Simulation summary

When ordered Hf0.75Ti0.25Pd3 in P-3m1, No. 164 is calculated with DFT-PBEsol, the volume per atom is 15.2 A^3/atom. We ran DFT-PBEsol on PbCdSn4Te6 in P2/m (at 6 GPa) and found that its volume per atom is 27.8 A^3/atom. When VMnFeSn in F-43m is calculated with DFT-PBEsol, the volume per atom is 12.9 A^3/atom. When Co2Rh3Ru3 in Pmm2, No. 25 (under 2.5 GPa) is calculated with BEEF-vdW (remark: doubtful), the volume per atom is 13.3 A^3/atom. We ran DFT (r2SCAN) on Cu2Ir3Ru in P4mm, No. 99 and found that its volume per atom is 13.3 A^3/atom. When Ti2BN in Cmcm (-1.5% uniaxial strain along [010]) is calculated with DFT (r2SCAN), the volume per atom is 10.1 A^3/atom. We ran SOGGA on Pb3Se4Sn3Te2 in C2/m, No. 12 and found that its volume per atom is 28.6 A^3/atom. We ran PET-MAD-S 1.6 (machine-learned potential) on CdSnAs2 in Ama2 (+1.5% biaxial strain in the (001) plane) and found that its volume per atom is 28.8 A^3/atom. We ran PET-OMat-S (machine-learned potential) on Pd6CuIn2 in C2/m and found that its volume per atom is 16.1 A^3/atom. We ran DFT-PBEsol on Bi2CoFeO8 in Cmmm, No. 65 and found that its volume per atom is 11.7 A^3/atom. When LiLuNiSn in F-43m, No. 216 is calculated with DFT (LDA), the volume per atom is 15.6 A^3/atom. We ran PET-MAD-S 1.6 (machine-learned potential) on BaCu2Ga2Y in P-3m1, No. 164 and found that its volume per atom is 22.6 A^3/atom. When strontium aluminum niobate (Sr2AlNbO6) in P4/mmm, No. 123 (uniaxial strain ε = -1% along [001]) is calculated with hybrid DFT (HSE06), the volume per atom is 11.9 A^3/atom. We ran DFT-PBEsol on TaW5 in P4/mmm, No. 123 (-1% equibiaxial strain in (001)) and found that its volume per atom is 15.8 A^3/atom. We ran r2SCAN+D4 on C5H4N2O3Se2 in P-1, No. 2 and found that its volume per atom is 11.7 A^3/atom. When platinum monogermanide (PtGe) in P63/mmc, No. 194 is calculated with TM (remark: doubtful: the cell isn't fully relaxed), the volume per atom is 16.8 A^3/atom. In the lab, PtGe (Pnma) shows a volume of 16.08 Å³/atom (diffraction). We ran hybrid DFT (HSE06) on Pd3Bi in I4/mmm and found that its volume per atom is 17.2 A^3/atom. When C6H2Br2N2O in P212121 is calculated with rVV10, the volume per atom is 13.8 A^3/atom. When C6H2Br2N2O (P212121) is measured, the volume is 13.87 Å³/atom (200 K, diffraction). When GeS in Imm2 is calculated with r2SCAN+rVV10 (remark: doubtful: it relaxed to a cell whose proportions differ from the given one's by over 8%), the volume per atom is 23.6 A^3/atom. In experiments on GeS (Pnma), the volume is 20.48 Å³/atom (diffraction). We ran DFT-PBEsol on Ba2BiCu2Sb in P-4m2, No. 115 and found that its volume per atom is 28.6 A^3/atom. We ran PET-OMAD-S (machine-learned potential) on Ag7Ga in Pmmm and found that its volume per atom is 16.5 A^3/atom. We ran DFT-PBEsol on K3SeTaTe3 in Cm, No. 8 (Cm atomic arrangement with 50% mixed pairs) and found that its volume per atom is 36.0 A^3/atom. We ran DFT (LDA) on ordered Mg0.5Cd0.5S in P3m1, No. 156 (+1% equibiaxial strain in (10-10)) and found that its volume per atom is 23.1 A^3/atom. When NbTiZn4 in F-43m, No. 216 (-1.5% equibiaxial strain in (001)) is calculated with DFT-PBEsol, the volume per atom is 14.2 A^3/atom. We ran DFT (r2SCAN) on orthorhombic NiSiTi (uniaxial strain ε = +2% along [100]) and found that its volume per atom is 13.1 A^3/atom. When unstrained NiSiTi (Pnma) is measured, the volume is 13.19 Å³/atom (diffraction). When TaTi3Co12 in Immm is calculated with DFT (r2SCAN) (remark: doubtful), the volume per atom is 11.9 A^3/atom. We ran hybrid DFT (HSE06) on Pb3SSeTe in C2/m, No. 12 (+1.2% equibiaxial strain in (100)) and found that its volume per atom is 30.4 A^3/atom. When Ag2BaGeSSe3 in P1, No. 1 is calculated with DFT (r2SCAN), the volume per atom is 26.3 A^3/atom. When As2CaO8Ti in C2/m, No. 12 is calculated with DFT-PBEsol, the volume per atom is 13.2 A^3/atom. When CoNbTaTi in F-43m, No. 216 is calculated with MACE-MPA-0 (machine-learned potential), the volume per atom is 15.6 A^3/atom. We ran r2SCANh on BrCa3Cl2Sb in P4/mmm, No. 123 and found that its volume per atom is 31.0 A^3/atom. We ran rev-vdW-DF2 on SnTe8TiZr2 in C2/m, No. 12 (-1.5% equibiaxial strain in (001)) and found that its volume per atom is 30.7 A^3/atom.